When NbSi2 (P6222) is measured, the shear modulus is 153.2 GPa (single crystal, resonant ultrasound spectroscopy) and the Young's modulus is 362 GPa. Within r2SCAN, C11b NbSi2 in I4/mmm is found to have a shear modulus G of 141 GPa and a Young's modulus (Y) of 335 GPa.